We ran HISS on the (010) surface of SrSn2Te3 (C2/m) (6.8 Å film) (remark: doubtful: it includes the strain energy of another functional's geometry) and found that its surface formation energy is 0.6 J/m².
We ran r2SCAN+SOC on the (10-10) face of Zr2MoB6 (P6/mmm) (13.9 Å thick layer) (remark: doubtful: it includes the strain energy of another functional's geometry) and found that its surface formation energy is 2.7 J/m².
We ran DFT-r2SCAN on SnAu (Pm-3m) and found that its mean atomic volume is 22 Å3/atom. Experimentally, SnAu (P63/mmc) has a volume of 22.35 Å³/atom (diffraction).
When Ti3Ta3Si4 (C2) is calculated with rev-vdW-DF2, the density of electronic states g(E) within roughly 0.4 eV on either side of the Fermi level is 0.383 states/eV per atom.
We ran DFT-r2SCAN on Hf3ZrMo2Si4 (Amm2) and found that its mean atomic volume is 17 Å3/atom.
When a neutral B interstitial defect in GdPd2O4 (I41/a) (simulation box of 28 atoms) is calculated with HISS, the total spin magnetic moment of the cell is 29 Bohr magnetons and the largest local magnetic moment (spin contribution) is 6.931 Bohr magnetons.
We ran rev-vdW-DF2 on Hf3ZrS8 (R-3m) and found that its mean atomic volume is 23 Å3/atom.
When the (11-20) surface of FePt2Ni2 (R3m) (8.0 Å film) is calculated with r2SCAN+rVV10, the density of electronic states g(E) within roughly 0.2 eV on either side of the Fermi level is 0.762 states/eV per atom, the spin polarization P close to the Fermi level is -60.73 % and the largest local magnetic moment (spin contribution) is 3.284 Bohr magnetons.
We ran optB88-vdW on a neutral Ge vacancy in Mg2GeSiO6 (P21/c) (40-atom cell) and found that its total spin magnetic moment of the cell is 4.001 Bohr magnetons and its largest local magnetic moment (spin contribution) is 0.448 Bohr magnetons.
When the (0001) face of Mg3V2O8 (magnesium orthovanadate) (R-3m) (13.7 Å thick layer) is calculated with DFT-r2SCAN, the IP is 7.2 eV.
We ran DFT-HSE06 on P substituting for S in Y8CTe3S3 (R-3m) (1 in 6) and found that its density of electronic states g(E) within roughly 0.4 eV on either side of the Fermi level is 0.392 states/eV per atom.
When a (100) film of FePd2Cu (about 8 Å thick ({110} on the underlying tetragonal axes), with Ni for the outermost Cu) is calculated with HISS (remark: doubtful: the cells may be in different spin or electronic states, so their differences needn't come from the stated change), the magnetic moment per atom is 1.1 μB per atom.
When the (001) face of Ag8In2Sn (C2/m) (12.7 Å thick layer) is calculated with r2SCAN+D3(BJ), the theoretical E_gap is 0.0 eV.
When the (11-20) face of NaLuSe2 (R-3m) (8.0 Å thick layer) is calculated with r2SCAN+SOC, the surface formation energy is 0.8 J/m².
When the (001) face of Pd4Ag5 (I4/mmm) (4.0 Å thick layer) is calculated with PBEsol+DMFT, the theoretical E_gap is 0.0 eV.
When Cu2CdGeS3Te (Cm) is calculated with r2SCAN+SOC, the conduction-band effective mass is 0.12 m0.
We ran vdW-DF on a neutral Pd monovacancy in K2PdF3Cl (Amm2) (simulation box of 28 atoms) and found that its total spin magnetic moment of the cell is 2 Bohr magnetons and its largest local magnetic moment (spin contribution) is 0.646 Bohr magnetons.
We ran SG4 on a thin film exposing the (10-10) face of Y3RhGa3Sn2 (slab thickness of about 12 Å, indexed in the ordered cell, Sn atoms nearest the surface replaced with Si) and found that its density of electronic states g(E) within roughly 0.2 eV on either side of the Fermi level is 0.369 states/eV per atom.
We ran DFT-r2SCAN on BaIn4Bi2 (P42/mnm) and found that its mean atomic volume is 33 Å3/atom.
When ScCl (scandium(I) chloride) (R-3m) is calculated with rVV10, the mean atomic volume is 23 Å3/atom.
When the (110) surface of MgScRhPd (F-43m) (4.5 Å film) is calculated with DFT-HSE06, the density of electronic states g(E) within roughly 0.2 eV on either side of the Fermi level is 0.293 states/eV per atom.
When a thin film exposing the (010) face of Ca2MnO4 (dicalcium manganate) (slab thickness of about 14 Å, indexed in the ordered cell, Ca atoms nearest the surface replaced with Mg) is calculated with DFT-r2SCAN, the magnetic moment per atom is 0.4 μB per atom.
When Ir2AuSi2 (I4/mmm) is calculated with DFT-PBEsol, the density of electronic states g(E) within roughly 0.4 eV on either side of the Fermi level is 0.209 states/eV per atom.
When Zr3Mn2Au (P4/mmm) is calculated with DFT-HSE06, the density of electronic states g(E) within roughly 0.4 eV on either side of the Fermi level is 0.438 states/eV per atom.